First-principles data

When tetragonal perovskite BTO (under biaxial strain of -3% in the (100) plane) is calculated with DFT-PBEsol, the calculated band gap is 1.84 eV. In experiments on unstrained BaTiO3 (tetragonal, P4mm), the band gap is 3.2 eV.
When Nb4O5S5 (space group P-1, no. 2) is calculated with DFT-PBE, the calculated band gap is 0.00 eV.
We ran DFT-PBE on ZnS (space group P42/mnm) and found that its calculated band gap is 2.16 eV. Experimentally, ZnS (phase not stated) has a band gap of 3.7 eV (298 K).
When In3PAsSb (space group Cm, no. 8) (under biaxial strain of +0.75% in the (001) plane) is calculated with optB88-vdW, the calculated band gap is 0.00 eV.
When CaCdCo4O8 (space group F-43m, no. 216) (at 10 GPa) is calculated with DFT-HSE06, the calculated band gap is 3.77 eV.
We ran GW (G0W0 from LDA) on InAl2P3 (space group P3m1) and found that its calculated band gap is 1.87 eV.
When BaPbSn2O6 (space group P4/mmm) is calculated with PBE0@PBE, the calculated band gap is 3.92 eV.
When a 2D slab of GeBi2Te4 (biaxial strain ε∥ = +0.8%) is calculated with HSE06@PBE, the calculated band gap is 0.76 eV.
We ran rev-vdW-DF2 on ordered Sn0.125Ge0.875 (space group Pmm2, no. 25) (under biaxial strain of +1.6% in the (001) plane) and found that its calculated band gap is 0.00 eV. In the lab, Sn0.125Ge0.875 (alloy, Fd-3m) shows a band gap of 0.49 eV (film, 4 K, photoluminescence peak).
We ran HSE06@PBE on ordered NaSbTe0.5Se1.5 (space group Pm, no. 6) ((001) in-plane biaxial strain of -3%, no out-of-plane cell relaxation) and found that its calculated band gap is 1.25 eV.
We ran HSE06+D3(BJ)-ATM on CaNTe3 (space group R-3, no. 148) and found that its calculated band gap is 0.00 eV.
We ran DFT (LDA) on copper indium oxide (space group P63/mmc, no. 194) (using the CuGaO2 cell parameters) and found that its calculated band gap is 0.80 eV.
We ran HSEsol on CoV2RuO6 (space group R3, no. 146) (under biaxial strain of +2% in the (0001) plane) (remark: doubtful) and found that its calculated band gap is 0.00 eV.
When ScPb2TaO6 (space group Amm2, no. 38) (under biaxial strain of +2% in the (001) plane) is calculated with HSE03, the calculated band gap is 3.71 eV.
We ran B3PW91 on copper(I) sulfide (space group Pn-3m, no. 224) (under biaxial strain of +1.5% in the (001) plane) and found that its calculated band gap is 2.55 eV. As measured, unstrained Cu2S (phase not stated) has a band gap of 1.21 eV.
When LiTa2O5 (space group Pmmn, no. 59) is calculated with PBE+D3(BJ), the calculated band gap is 0.00 eV.
We ran DFT-PBEsol on SnGe2Te3 (space group I4/mmm, no. 139) (at 4.5 GPa) and found that its calculated band gap is 0.00 eV.
When YGaAl2N4 (space group P3m1, no. 156) (-2% [0001] uniaxial strain) is calculated with HSEsol, the calculated band gap is 3.15 eV.
When WRuIr2O8 (space group Cmmm, no. 65) (under biaxial strain of -0.5% in the (010) plane) is calculated with DFT-PBE, the calculated band gap is 0.00 eV.
When alpha-cesium chloride (under biaxial strain of +1% in the (111) plane) is calculated with PBE0@PBE, the calculated band gap is 7.43 eV. In experiments on unstrained CsCl (Pm-3m), the band gap is 8.1 eV.
When ordered BiSbSe1.5S0.5Te (space group R3m, no. 160) is calculated with DFT-HSE06, the calculated band gap is 0.81 eV.
We ran GW (G0W0 from PBE) on ordered ZnS0.5Te0.5 (space group P3m1, no. 156) and found that its calculated band gap is 1.02 eV. Experimentally, ZnS0.5Te0.5 (alloy) has a band gap of 2.36 eV.
When MoFe (space group Cmme) (-1% uniaxial strain along [100]) is calculated with DFT-PBEsol, the calculated band gap is 0.00 eV.
We ran HSEsol on hafnium silicate (space group Cmmm, no. 65) and found that its calculated band gap is 3.46 eV. In the lab, HfSiO4 (amorphous) shows a band gap of 6.0 eV.
When PtIr3 (space group P2/m, no. 10) is calculated with DFT-PBE, the calculated band gap is 0.00 eV.
When yttrium niobate (space group P21, no. 4) (under biaxial strain of -2% in the (001) plane) is calculated with DFT-PBEsol, the calculated band gap is 2.61 eV. Measurements on unstrained YNbO4 (monoclinic fergusonite, C2/c) find a band gap of 4.55 eV (powder, UV-vis diffuse reflectance).
We ran HSE06@PBE on a 2D slab of gallium telluride and found that its calculated band gap is 2.02 eV.
When rutile SnO2 (space group P42/mnm) (at 4 GPa) is calculated with DFT-PBEsol (remark: doubtful), the calculated band gap is 1.04 eV. As measured, SnO2 (P42/mnm) has a band gap of 3.6 eV (n-type).
When ordered Al0.75Ga0.25N (space group Pm, no. 6) is calculated with revPBE, the calculated band gap is 3.47 eV. When Al0.75Ga0.25N (alloy, wurtzite, P63mc) is measured, the band gap is 5.25 eV (film, 300 K, deep-UV photoluminescence).
When GaAl5As6 (space group Pm, no. 6) is calculated with DFT-PBEsol, the calculated band gap is 1.33 eV.
When cubic perovskite LiWO3 (space group Pm-3m, no. 221) is calculated with PBE+U, the calculated band gap is 0.00 eV.
When hafnia (space group P42/nmc, no. 137) (at 8 GPa) is calculated with DFT-HSE06, the calculated band gap is 6.12 eV. As measured, HfO2 (monoclinic, P21/c) at ambient pressure has a band gap of 6.0 eV (approximate).